DFT results

- rhombohedral perovskite praseodymium aluminate: GGA-PBE volume 11.0 Å³ per atom [expt.: volume = 10.78 Å³/atom (diffraction)]